First-principles data

| Compound | Space group | System | Functional | Remark | Result | lab value |
|---|---|---|---|---|---|---|
| Co5Pd3Pb2Ge2 | #25 | at 4.5 gigapascals | MACE-MPA-0 (machine-learned potential) | - | volume 14.4 Å³/atom | - |
| Na2TaNbO6 | Fm-3m | - | GW (G0W0 from PBE) | - | calculated smallest direct gap 2.945 eV | - |
| CoPtNi2Si4 | #6 | - | DFT (LDA) | doubtful: it includes the strain energy of another functional's geometry | energy of formation -0.63 eV/atom | - |
| BaPbSn2O6 | #123 | - | DFT (r2SCAN) | - | energy of formation -2.04 eV/atom | - |
| In2Ga3AlAs6 | P3m1 | - | PBE+D3(BJ) | - | energy of formation -0.28 eV/atom | - |
| Ge2SSe | #31 | - | rev-vdW-DF2 | - | mean electron mass 0.26 m_e | - |
| magnesium germanium nitride (MgGeN2) | #156 | +1% biaxial strain parallel to (0001) | DFT-PBEsol | - | strain normal to the (0001) plane -0.487 % | - |
| LaScAl2O6 | Imm2 | - | DFT-PBEsol | - | lattice constant a 5.291 Å; lattice constant b 7.399 Å; lattice constant c 5.216 Å; density 5.429 g/cm³; mean distance to the nearest neighbour 1.958 Å; shortest distance from Sc to its first shell of neighbours 2.140 Å | - |
| NbFeGe | #46 | - | DFT-PBE | - | energy of formation -0.35 eV/atom | - |
| Co2Ni2GeSi3 | #6 | - | DFT-PBEsol | - | energy of formation -0.55 eV/atom | - |
| LiPd2Sn | #225 | - | MACE-MPA-0 (machine-learned potential) | - | volume 16.0 Å³/atom | volume = 15.36 Å³/atom (diffraction) |
| Na3AgO | #221 | -0.8% biaxial strain parallel to (001) | DFT (LDA) | - | energy relative to the unstrained cell 0.699 meV/atom; mean in-plane stress, positive in tension -0.689 GPa | - |
| Ga3NO3 | #176 | +1% biaxial strain parallel to (0001) | DFT-PBEsol | - | volume 13.2 Å³/atom | - |
| GaAlO3 | R3c | -3% uniaxial strain along [0001] | DFT-PBEsol | - | hole mass (harmonic mean over directions) 2.117 m_e; energy relative to the unstrained cell 9.030 meV/atom; uniaxial stress, positive in tension -10.25 GPa | - |
| RuGe | P63/mmc | started as NiAs type | DFT-PBE | - | density of states within about 0.2 eV of the Fermi level 0.613 states/eV per atom; energy relative to the P213 structure 150.8 meV/atom | - |
| PdNiSi2 | #11 | +1.5% biaxial strain parallel to (001) | revPBE | - | calculated band gap 0.00 eV | - |
| RbLiPb2Cl6 | #123 | - | DFT (LDA) | - | energy of formation -1.38 eV/atom | - |
| stannite-type CuZn2GaS4 | - | +2% strain along [001], no Poisson relaxation | PBE+D3(BJ) | - | hole mass (harmonic mean over directions) 0.442 m_e | - |
| InSc2N3 | #36 | constrained to the InGa2N3 lattice | DFT-PBEsol | doubtful | hole mass (harmonic mean over directions) 3.485 m_e | - |
| Mo3TaS6Se2 | #156 | - | DFT-PBE | - | density of states within about 0.4 eV of the Fermi level 0.177 states/eV per atom | - |
| Ag3Cu3Sn2 | #38 | - | DFT-PBE | - | volume 17.2 Å³/atom | - |
| Mg2CdWTe6 | #225 | - | DFT (LDA) | - | density of states within about 0.2 eV of the Fermi level 1.012 states/eV per atom | - |
| gahnite (zinc aluminate) | - | - | DFT (LDA) | doubtful | hole mass (harmonic mean over directions) 0.907 m_e | - |
| 3C-silicon carbide | #216 | +2% strain along [001], no Poisson relaxation | DFT (r2SCAN) | - | calculated band gap 1.63 eV | unstrained SiC (β, sphalerite, F-43m): band gap = 2.3 eV (298 K) |
| Ca2TiSnO6 | I4/m | - | SevenNet-0 (machine-learned potential) | - | volume 12.2 Å³/atom | - |
| NbTa | #123 | - | DFT-PBE | without LO-TO splitting | top optical phonon 182 cm-1 | - |
| 2H-aluminum nitride | - | (10-10) in-plane biaxial strain of +1.6%, no out-of-plane cell relaxation | revPBE | - | calculated smallest direct gap 3.975 eV | unstrained AlN (wurtzite, P63mc): band gap = 6.0 eV (300 K) |
| Pd2CoNiGe2Si2 | #6 | - | DFT-PBEsol | - | volume 13.8 Å³/atom | - |
| GaScO3 | #161 | -0.8% [11-20] uniaxial strain | DFT-PBE | - | mean electron mass 0.47 m_e | - |
| Si2GeO6 | #5 | +0.75% [100] uniaxial strain | rigid-ion Morse (force field) | - | volume 13.8 Å³/atom | - |
| MoAl | #65 | +4.5% strain along [100], no Poisson relaxation | DFT (r2SCAN) | doubtful | mean Fermi velocity 6.069 10⁵ m/s; energy relative to the unstrained cell 25.82 meV/atom | - |
| Pb3STe2 | #164 | - | SevenNet-l3i5 (machine-learned potential) | - | volume 32.5 Å³/atom | - |